First-principles data

formula; space group; case; theory; computed smallest direct gap [eV]; experimental value
Tl2SiF6; Fm-3m; -; HSE06@PBE; 6.039; -
rubidium silver bismuth chloride; Fm-3m; fixed Cs2AgBiCl6 cell; PBEsol; 2.668; -
AlGaN2; P4/mmm; (001)-plane biaxial strain: +2.4%, cell clamped out of plane; HSE06@PBE; 2.783; -
antifluorite K2O; Fm-3m; -; LDA; 2.847; -
c-boron nitride; -; -; GW (G0W0 from PBE); 11.00; BN (hexagonal (layered), P63/mmc): smallest direct gap = 6.42 eV (film, 300 K, photocurrent excitation spectroscopy)
RbO3Br; R3m; (0001)-plane biaxial strain: +1%, cell clamped out of plane; HSE06@PBE; 5.334; -
NaSbN2; R-3m; -; LDA; 2.029; -
GeSiO4; Cmmm; -; r2SCAN; 3.975; -
T2-MgAl2C2; P-3m1; -1% uniaxial strain along [11-20]; WC; 2.897; -
BAlP2; R3m; -; HSE06@PBE; 2.370; -
MgZnO2; R-3m; -0.8% uniaxial strain along [1-100]; LDA; 3.276; MgZnO2 (alloy, P63mc): band gap = 4.5 eV (film)
Al2GaNP2; P3m1; biaxial ε∥ = -1.5%, (0001) plane; rSCAN; 0.475; -
beta-trilithium antimonide; -; -; HSE06@PBE; 3.167; Li3Sb (Fm-3m): smallest direct gap = 3.1 eV (film, optical)
zinc-blende AlAs; F-43m; +3% uniaxial strain along [001]; GW (G0W0 from PBE); 2.783; unstrained AlAs (F-43m): smallest direct gap = 3.01 eV (300 K)
lanthanum yttriate; P3m1; pressurized to 3 GPa; GW (G0W0 from PBE); 6.275; -
zinc-blende boron monoarsenide; -; -; PBEsol; 3.262; smallest direct gap = 4.12 eV (zinc blende, 300 K, spectroscopic ellipsometry)